Calculated properties

Calculations on Ga2Te5 (digallium pentatelluride) (C2/m, no. 12) with r2SCAN+rVV10 yield a mass density of 5.73 g/cm^3, an energy relative to competing phases of 7 meV per atom and an atomization energy per atom of 2.91 eV atom⁻¹. In experiments on Ga2Te5 (tetragonal, I4/m), the density is 5.85 g/cm³.

With r2SCAN+rVV10, we obtain for Ti3CBi (Pm-3m, no. 221) (remark: the magnetic order is undecided) a maximum atomic magnetic moment μ_max of 0.50 μB, a net magnetization of 0.36 T, a magnitude of the spin polarization at the Fermi level of 35 % and an E(lowest non-FM order) − E(FM) of 2 meV per magnetic atom.

Calculations on Y3N2 (R-3m) with r2SCAN+D4 yield a mass density of 5.33 g/cm^3, an energy relative to competing phases of 37 meV per atom and a DOS(EF) of 0.39 per eV per atom.

Calculations on ThGe (Pnma, no. 62) with r²SCAN yield a cell volume per atom of 26 Å³ per atom. Experimentally, ThGe (Fm-3m) has a volume of 27.45 Å³/atom (diffraction).

Calculations on MgPtBi (F-43m, no. 216) with r2SCANh yield a mass density of 10.62 g/cm^3 and an energy relative to competing phases of -1 meV per atom.

With r²SCAN, we obtain for PbTi3O7 (P21/m) a bulk modulus B of 151 GPa.

Calculations on a (001)-oriented surface of LaCo2Ge2 (I4/mmm, no. 139) with the study of adsorption in BEEF-vdW (on RPBE's structures) yield a BEEF-vdW ensemble uncertainty in the H adsorption energy of 0.08 eV.

Calculations on Ac2SnTe (I41/amd, no. 141) with r2SCAN+rVV10 yield a particle elongation (Gibbs–Wulff construction) of 1, a Wulff shape flatness of 1, a percentage of total facet area from the dominant form in the equilibrium morphology of 54 %, a Wulff-averaged surface energy of 0.663 J/m², a formation energy of a 5-nanometer particle of -1.177 eV atom⁻¹ and a Wulff crystal sphericity of 0.85.

With r2SCANh, we obtain for calcite-type FeBO3 (R-3c) a cell volume per atom of 9 Å³ per atom. Measurements on it find a volume of 8.95 Å³/atom (diffraction).

Calculations on Mg2CdSeS2 (Cmc21, no. 36) with a fit to the RPA's screening (on r2SCAN's bands) yield a screening wavenumber of 1.19 Å⁻¹.

With HSE06, we obtain for Bi2O2S (bismuth oxysulphide) (Pnnm, no. 58) a calculated electronic band gap of 1.6 eV.

With G0W0 with the Bethe-Salpeter equation (from r2SCAN), we obtain for monoclinic aluminium niobate (remark: estimated for the indirect exciton, with the direct one at 4.91 eV) a calculated G0W0+BSE optical gap of 4.69 eV.

With r²SCAN, we obtain for Gd2Zn17 (R-3m) a formation enthalpy of -0.3 eV atom⁻¹.

With r²SCAN, we obtain for Ba2CuO4 (I4/mmm, no. 139) a calculated electronic band gap of 0.0 eV.

Calculations on Nb12GaAl3 (Pmmm, no. 47) with r²SCAN yield a calculated electronic band gap of 0.0 eV.

Calculations on B20 AuBe with r²SCAN yield a cell volume per atom of 13 Å³ per atom. Experiment gives it a volume of 12.71 Å³/atom (diffraction).